Calculated properties

- ZnCuSi2O6 (R3, no. 146): DFT-PBEsol computed band gap 0.00 eV
- Pb3Cd2Se5 (R-3m, no. 166), +2% [11-20] uniaxial strain: BLYP computed band gap 0.41 eV
- Ca3ZnO4 (Amm2): DD-r²SCANH computed band gap 5.00 eV
- LaC2 (C2/c): DFT-PBEsol computed band gap 0.00 eV; vs lab value: LaC2 (I4/mmm): band gap = 0 eV (a metal, no gap)
- Pb2SnS3 (Pmmn, no. 59), (001) in-plane biaxial strain of +0.5%: GW (G0W0@r²SCAN) computed band gap 1.22 eV
- PbSrSTe (R3m): WC computed band gap 1.56 eV
- ordered RuPSe0.5S0.5 (P-1, no. 2), ordered, space group P-1, 57% unlike pairs: M06-HF computed band gap 5.57 eV
- VCuAl (P4/nmm, no. 129), (100) in-plane biaxial strain of -0.5%: DFT-PBEsol computed band gap 0.00 eV
- Ba3CaHf2O8 (P-3m1): DFT (LDA) computed band gap 3.59 eV
- ordered Ba0.5Sr0.5AgTeF (P4mm, no. 99): DFT-HSE06 computed band gap 2.29 eV
- CuZnGa2 (Cmcm, no. 63), (010) in-plane biaxial strain of -2%: HSE12+SOC computed band gap 0.00 eV
- Sc3CoPt2 (P4/mmm), at 4 GPa: DFT-PBEsol computed band gap 0.00 eV
- GeAl2S4 (C2/m, no. 12): DFT-HSE06 computed band gap 0.92 eV
- wolframite-type magnesium tungstate (P2/c, no. 13): GW (G0W0@r²SCAN) computed band gap 5.36 eV; vs lab value: optical gap = 4.17 eV (at an unstated temperature, by ultraviolet–visible spectroscopy, on a sample made by solid-state reaction)
- ScFe2Ga4 (I4/mmm, no. 139), pressure: 2 GPa: MS1 computed band gap 0.00 eV
- BaZrV2O8 (P-3m1, no. 164): DFT-PBEsol computed band gap 2.97 eV
- Fe2CoPd9 (P4/mmm, no. 123), under +4.5% shear between [001] and [100]: DFT-PBEsol computed band gap 0.00 eV
- Mg2TiO4 (magnesium orthotitanate) (Imma, no. 74): HSE12 computed band gap 5.69 eV
- Ni4CuSn2Sb (I4/mmm, no. 139): DFT-HSE06 computed band gap 0.00 eV
- MgScNO (Pbcm), at 6 GPa: DD-r²SCANH computed band gap 3.30 eV
- Ru2NiRhAl2 (P4mm), at 5 GPa: DFT-PBEsol computed band gap 0.00 eV
- Ca4Sn2S3O5 (Pm, no. 6), (001) in-plane biaxial strain of +1%: PBE0-1/3 computed band gap 3.17 eV
- Y4CdAuZn2 (Pmm2), +1.5% biaxial strain in the (100) plane: vdW-DF-cx computed band gap 0.00 eV
- Ta4Ru2NiAl9 (P4mm, no. 99), -4.5% biaxial strain in (001), no Poisson relaxation: MGGAC computed band gap 0.00 eV
- CuAgAl2S3Te (Cm, no. 8): DFT-HSE06 computed band gap 2.01 eV
- VMoSi3C5 (P3m1, no. 156), with the lattice vectors of TaMoSi3C5: DFT-HSE06 computed band gap 0.00 eV
- CuGaSi2O6 (R3, no. 146), (0001) in-plane biaxial strain of +2%: Hartree-Fock computed band gap 12.58 eV
- Ti2Mo2CN (Imm2, no. 44): SCAN computed band gap 0.00 eV
- KPrS2 (R-3m): OFR2 computed band gap 0.00 eV
- diamond cubic Si (Fd-3m): LC-ωPBE computed band gap 5.56 eV; vs lab value: band gap = 1.09 eV (pure)
- scheelite-type barium tungstate, under +6.75% shear between [001] and [110]: optB88-vdW computed band gap 4.71 eV
- SiC2N4 (Pn-3m, no. 224): DFT-HSE06 computed band gap 5.59 eV